DFT results

r2SCAN+rVV10 with HSE06 band edges predicts that a Ti$_2$O$_3$(0001) [R$\bar{3}$c] contact to CdSe(110) [F$\bar{4}$3m], fit 2 (remark: this method failed a lab check: a barrier's change between two metals on one substrate) has an electron Schottky barrier of -0.196 eV and a hole Schottky barrier of 1.59 eV.
Measurements on WSe2 (P63/mmc) find a band gap of 1.16 eV (single crystal, indirect, photocurrent spectroscopy). HSE06 predicts that 2H-WSe2 (space group P63/mmc) has a calculated energy band gap of 1.50 eV.
r2SCAN gives MnAl2Si (space group P42/mnm) an E$_f$ of -0.16 eV atom⁻¹.
r2SCAN+rVV10 predicts that Ru(0001) [P6$_3$/mmc] deposited on Ca$_3$PN(110) [Pm$\bar{3}$m] has a shortest nearest-neighbour distance across the interface of 2.76 angstrom and an interfacial dipole of 2.93 eV.
r2SCAN predicts that a (213) slab of tetragonal LiCu$_3$ intermetallic (space group I4/mmm) has a work function φ of 3.68 eV.
r2SCAN+rVV10 with HSE06 band edges gives Pm-3m NdZn(110) on Cmcm YBO3(100) (remark: this method failed a lab check: a barrier's change between two metals on one substrate; 4f levels left out) an electron Schottky barrier of 2.18 eV and a hole Schottky barrier of 4.93 eV.
r2SCAN+rVV10 gives ZrAl$_3$(001) [I4/mmm] deposited on InVO$_4$(011) [Cmcm] (remark: this method failed a lab check: work of separation) a work of separation W$_{sep}$ of 1.75 J m-2.
r2SCAN+rVV10 predicts that Ca$_2$Sn(100) [Pnma] deposited on BaTe(100) [Fm$\bar{3}$m] has a work of separation W$_{sep}$ of 0.875 J m-2, a shortest nearest-neighbour distance across the interface of 2.98 angstrom and an interfacial dipole of -0.451 eV.
r2SCAN+rVV10 predicts that ScTaO$_4$(010) [P2/c] deposited on ZnO(10$\bar{1}$0) [P6$_3$mc] has a work of separation W$_{sep}$ of 1.91 J m-2, a shortest nearest-neighbour distance across the interface of 1.97 angstrom and an interfacial dipole of -0.431 eV.
r2SCAN+rVV10 predicts that Pm-3m ScF3(110) on I41/amd TiO2(112) has a work of separation W$_{sep}$ of 1.44 J m-2, a shortest nearest-neighbour distance across the interface of 1.95 angstrom and an interfacial dipole of 0.890 eV.
r2SCAN+rVV10 gives RbIO$_3$(11$\bar{2}$0) [R3m] deposited on Ge(110) [Fd$\bar{3}$m], fit 2 a work of separation W$_{sep}$ of 0.607 J m-2, a shortest nearest-neighbour distance across the interface of 1.93 angstrom and an interfacial dipole of -1.33 eV.
r2SCAN+rVV10 predicts that ScAl$_3$(100) [Pm$\bar{3}$m] deposited on AgCuS(010) [Cmcm] (remark: this method failed a lab check: work of separation) has a work of separation W$_{sep}$ of 1.83 J m-2.
r2SCAN+rVV10 gives F-43m AlSb(110) on Cmce BaSiN2(010) a work of separation W$_{sep}$ of 0.366 J m-2, a shortest nearest-neighbour distance across the interface of 3.59 angstrom and an interfacial dipole of 2.26 eV.
r2SCAN+rVV10 predicts that Ba$_3$Nb$_2$O$_8$(0001) [R$\bar{3}$m] deposited on ThO$_2$(111) [Fm$\bar{3}$m] has a work of separation W$_{sep}$ of 0.667 J m-2, a shortest nearest-neighbour distance across the interface of 2.33 angstrom and an interfacial dipole of -2.13 eV.
r2SCAN+rVV10 predicts that NbGe$_2$(10$\bar{1}$1) [P6$_2$22] deposited on Al$_2$O$_3$(01$\bar{1}$2) [R$\bar{3}$c], fit 4 (remark: this method failed a lab check: work of separation) has a work of separation W$_{sep}$ of 1.06 J m-2.
r2SCAN+rVV10 gives Pt(100) [Fm$\bar{3}$m] deposited on Y$_3$Al$_5$O$_{12}$(100) [Ia$\bar{3}$d] a shortest nearest-neighbour distance across the interface of 2.04 angstrom and an interfacial dipole of 1.46 eV.
r2SCAN+rVV10 predicts that C2/m As2Te3(001) on P4/nmm LaOF(101) has a work of separation W$_{sep}$ of 0.376 J m-2, a shortest nearest-neighbour distance across the interface of 2.79 angstrom and an interfacial dipole of 0.370 eV.
r2SCAN+rVV10 gives Ia-3 La2O3(110) on Fm-3m SrSe(100) a work of separation W$_{sep}$ of 0.620 J m-2, a shortest nearest-neighbour distance across the interface of 2.41 angstrom and an interfacial dipole of -1.19 eV.
r2SCAN+rVV10 with HSE06 band edges gives Fm-3m MgO(100) on P4/nmm AgLaOS(001), fit 3 a barrier height for holes going from the film to the substrate of -2.52 eV and a barrier height for electrons going from the substrate to the film of 1.78 eV.
r2SCAN+rVV10 predicts that Na(110) [Im$\bar{3}$m] deposited on Ba$_2$ZrS$_4$(001) [I4/mmm] has a shortest nearest-neighbour distance across the interface of 2.82 angstrom and an interfacial dipole of 0.209 eV.
r2SCAN+rVV10 with HSE06 band edges gives a Bi$_2$Se$_3$/In2Se3-oct van der Waals heterostructure a barrier height for electrons going from the bottom layer to the top layer of -0.181 eV.
As measured, Mn3Ge (P63/mmc) has a bulk modulus of 65.9 GPa (hexagonal kagome, antiferromagnetic, single crystal, 300 K, resonant ultrasound spectroscopy). r2SCAN predicts that D019 Mn$_3$Ge has an incompressibility of 70 GPa.
r2SCAN+rVV10 with HSE06 band edges gives SrSnO$_3$(001) [Pnma] on a SnO$_2$(100) [P4$_2$/mnm] substrate a barrier height for holes going from the film to the substrate of -0.335 eV and a barrier height for electrons going from the substrate to the film of 0.386 eV.
r2SCAN+rVV10 with HSE06 band edges predicts that MoSi2N4 on PtS2 (remark: this method failed a lab check: barrier for holes) has a barrier height for holes going from the bottom layer to the top layer of -0.914 eV.